Computed values

AuPd (P4/nmm), copper dopant on a palladium site, 1 out of 16 by GGA-PBE (remark: doubtful) => density of states within about 0.4 eV of the Fermi level 0.715 states/eV per atom
Na$_6$S$_2$O$_8$FCl (Fm$\bar{3}$m), strontium dopant on a sodium site, 1 out of 12 by GGA-PBEsol => lattice constant a 10.23 Å, mean distance from the doped site to its 5 nearest neighbours 2.477 Å, change in volume per atom 4.084 %
Cu3Au-type InLa$_3$, (111) surface plane, 11.7-Å-thick slab by r²SCAN => surface energy 0.79 J/m²
GeSiN2O (Cm), (010) surface, 6.0 Å film by PBE+D3(BJ) => electron affinity 4.75 eV
VHfO$_4$ (Cmmm), (010) surface plane, 6.7-Å-thick slab by revPBE => computed band gap 0.00 eV
Na$_4$H$_3$F (Pm$\bar{3}$m) by GGA-PBEsol => mean electronic relative permittivity 2.788, long-wavelength refractive index (mean over directions) 1.670, birefringence (extraordinary less ordinary index) 0.000
Ga$_3$AsSb$_2$ (I$\bar{4}$m2), neutral arsenic vacancy, vs. pure elements, 30 atoms/cell by GGA-PBEsol => formation energy 2.95 eV
CsC$_8$ (P6/mmm) by PET-OMat-S (machine-learned potential) => formation energy -0.17 eV per atom [measured: CsC8 (phase not stated): formation enthalpy = -84.5 kJ/mol (from graphite and excess metal)]
Fe$_4$Ba$_2$S$_3$Se$_3$ (Amm2), bromine dopant on a selenium site (4-fold site), 1 out of 6 by GGA-PBEsol => lattice constant a 5.255 Å, lattice constant c 11.46 Å, mean distance from the doped site to its 4 nearest neighbours 2.504 Å
LaBr2Cl (Pm) by HSE => computed band gap 4.79 eV
NiMnS$_2$ (R$\bar{3}$m) by LDA => lattice constant a 3.333 Å, lattice constant c 16.37 Å, density 5.622 g/cm³, mean distance to the nearest neighbour 2.344 Å, shortest distance between two atoms 2.330 Å
VTiO$_4$ (Cmmm), (100) surface plane, 6.4-Å-thick slab by GGA-PBEsol => largest spin moment on one atom 0.949 μB
Ca$_2$SeS (P4/mmm) by vdW-DF-cx => volume 24.3 Å³ per atom
orthorhombic BaBr$_2$ (Pnma), (001) surface plane, 14.8-Å-thick slab by PBEsol+D3(BJ) => ionization potential 6.20 eV
TiSe, (001) film, about 9 Å thick, with S for the outermost Se by LDA => density of states within about 0.2 eV of the Fermi level 1.367 states/eV per atom, spin polarisation near the Fermi level 6.29 %, largest spin moment on one atom 0.272 μB
Nb$_2$PdS$_6$ (C2/m), 2D form, layer number N = 1 by r²SCAN+D3(BJ) => cleavage energy 0.44 J/m²
LiAlO2 (P41212), (001) surface, 4.7 Å film by PW91 => ionization potential 6.13 eV
Sn$_2$ZnCdO$_6$ (R3) by AM05 => hole mass (harmonic mean over directions) 2.537 m_e
SnGeSeTe (R3m) by GGA-PBE => lattice constant a 4.241 Å, lattice constant c 21.70 Å
C54 TiSi$_2$, (001) surface plane, 6.4-Å-thick slab by MS2 => density of states within about 0.2 eV of the Fermi level 0.832 states/eV per atom
cubic BSb by PET-OMAD-S (machine-learned potential) => volume 17.8 Å³ per atom
AuNa$_3$ (Fm$\bar{3}$m) by GGA-PBEsol => formation energy -0.13 eV per atom
CdCl$_2$ (P$\bar{4}$m2), 2D form, layer number N = 1 by r²SCAN+rVV10 => computed band gap 4.26 eV [measured: bulk CdCl2 (R-3m): band gap = 6.4 eV (single crystal, near-normal-incidence reflectance)]
Al$_2$PAs (P3m1), selenium dopant on a phosphorus site, +1.2% biaxial strain in the (0001) plane, 1/9 doping by GGA-PBE => substitution energy 0.76 eV